Crystal & Space group & System & measured & Theory & Remark & Calculated minimum direct band gap [eV] \\
\hline
cesium copper telluride Cs4Cu6Te5 & P31m, No. 157 & +2.4% biaxial strain in the (11-20) plane, other dimensions held & - & PBE & - & 1.978 \\
Li2ClBr & R-3m, No. 166 & - & - & LDA & - & 5.089 \\
sodium bismuth selenide NaBiSe2 & R-3m, No. 166 & on the lattice of AgBiSe2 & - & r2SCAN & - & 1.374 \\
hafnium zirconium oxide Hf3ZrO8 & Amm2, No. 38 & +1.6% biaxial strain in the (001) plane, other dimensions held & - & HSE06@PBE & - & 6.259 \\
Ba2BiNbO6 & Amm2 & - & Ba2BiNbO6 (double perovskite, R-3): smallest direct gap 3.24 eV (film, UV-vis transmission and reflection) & r2SCAN+rVV10 & - & 0.919 \\
silica & P6_222, No. 180 & +1.5% biaxial strain in the (10-10) plane & unstrained SiO2 (P42/mnm): optical gap 8.75 eV (single crystal, 290 K, optical absorption threshold) & HSE06@PBE & - & 7.516 \\
Sn2S3Se & - & nanosheet, +6% uniaxial strain along a shortest lattice vector, other dimensions held & - & GLLB-SC & - & 2.149 \\
cubic barium titanate & - & at 4 GPa & BaTiO3 (Pm-3m) at ambient pressure: band gap 3.41 eV (thermal gap from high-temperature equilibrium conductivity (above 600 C), conductivity minimum vs PO2) & GW (G0W0@PBE) & - & 3.140 \\
Sn3Ge3Si6N16 & P1, No. 1 & - & - & HSE06@PBE & - & 4.086 \\
ε-iron monosilicide & P2_13, No. 198 & -3% uniaxial strain along [001] & unstrained FeSi (P213): smallest direct gap 0.08 eV (single crystal, 4.2 K, infrared reflectivity and THz spectroscopy) & GW (G0W0@PBE) & doubtful: the step to a band edge, which was taken from another method's bands, may not hold here & 0.156 \\
BC2N & P222_1, No. 17 & - & - & HSE06@PBE & - & 3.392 \\
YGa2AlN4 & R3m & - & - & HSE06 & - & 2.531 \\
NaBiHf2O6 & R3 & at 4 GPa & - & PBE & - & 3.072 \\
Mg3ZnO4 & Cmmm & -1.2% biaxial strain in the (001) plane & - & HSE06+D3(BJ)-ATM & - & 5.441 \\
Cs2PdI2F4 & C2/m, No. 12 & - & - & LDA & doubtful: the cell may not be fully relaxed & 0.624 \\
Cd4SSeTe2 & Pm, No. 6 & at 1 GPa & - & HSE06 & - & 1.058 \\